First-principles data

* MgV2O6 (magnesium metavanadate) in #12, Ni substitutional on Mg: r²SCAN, against HSE06's band edges E_C − E_D 3.00 eV, acceptor transition level relative to the valence band maximum 3.60 eV, energy separation between the deepest defect level and the nearest band edge 1.22 eV, defect-related photoluminescence (PL) peak energy 2.26 eV, classical capture barrier 1.71 eV
* Cd3Cl8Li2 in #12: r²SCAN+rVV10 bulk modulus B_0 31 GPa
* Be2N2Sr in #140, neutral missing N atom: r2SCAN (remark: unsure) total magnetic moment difference (cell with one vacancy minus perfect cell) 0.00 μ_B
* BrF2Nd in #11: DD-r²SCANH (remark: 4f levels left out) difference between the lowest direct and fundamental band gaps (E_dir − E_g) in DD-r2SCANH 0.00 eV
* TiPdCu2 in Pmmn: r²SCAN+rVV10 computed energy band gap 0.0 eV
* rock-salt SnSe in Fm-3m, (110) surface: r2SCAN r2SCAN molecular adsorption energy of CO2 -0.16 eV
* Cu16Cd8Si7CSe24S8 in Cm: r²SCANh formation energy from the elements -0.5 eV atom⁻¹
* ThNF (thorium nitride fluoride) in #166: r2SCAN net magnetic moment μ 0.0 μB per atom
* Ag5RhY6 in #65: r2SCAN net magnetic moment μ 0.0 μB per atom
* Li2Sn2Se3 in C2/m: HSE06 computed smallest direct gap 0.97 eV, computed band-gap energy (incl. SOC) 0.41 eV
* Cd3Mo(H2PO3)8·4H2O in P1: r²SCAN+rVV10 density ρ 2.95 g/cm^3, E_compound − E_competing phases 65 meV per atom, cohesive energy 4.15 eV atom⁻¹
* Ag2Ga5Mg4 in #10, (30-1) surface plane: r2SCAN surface energy γ 0.8 J/m²
* ilmenite-type MgSnO3 in R-3: the study of doping limits (r²SCAN, against HSE06's band edges) n-type Fermi-level pinning position below the conduction band edge 0.115 eV, p-type doping limit relative to the valence band maximum 2.02 eV
* Ga2Mn2S5 in #164: r²SCAN+U+rVV10 net magnetic moment μ 0.0 μB per atom
* Cl3LiZn in #36: r²SCAN+rVV10 bulk modulus B_0 20 GPa
* GeS4Si in #82: r²SCAN+rVV10 net magnetic moment μ 0.0 μB per atom
* MoTa3 in #71: r2SCAN V/N 17 Å³ per atom
* Ca2MgO3 in #164: HSE06 net magnetic moment μ 0.0 μB per atom
* ZrSiS (zirconium silicon sulfide) in #129, (001) surface plane: PBEsol electron work function 4.7 eV
* F32Ni3Y8Zn in #12: r²SCAN+U modulus of rigidity 40 GPa, Young's modulus E 106 GPa
* Cs2ZrO3 (cesium metazirconate) in #63, neutral missing O atom, O-rich conditions: r2SCAN E_f 6.0 eV
* CuSbS2 (copper antimony disulphide) in #62: HSE06 computed smallest direct gap 1.67 eV, computed band-gap energy (incl. SOC) 1.61 eV, density ρ 4.42 g/cm^3, E_compound − E_competing phases 26 meV per atom [measured: smallest direct gap 1.41 eV (orthorhombic chalcostibite, powder, UV-VIS-NIR diffuse reflectance), band gap 1.5 eV (approximate), density 5.011 g/cm³ (chalcostibite, calculated from X-ray cell)]
* AlOZr3 in #63: r²SCAN+rVV10 modulus of rigidity 84 GPa, Young's modulus E 212 GPa
* MoN3Y in #15: HSE06 computed energy band gap 3.0 eV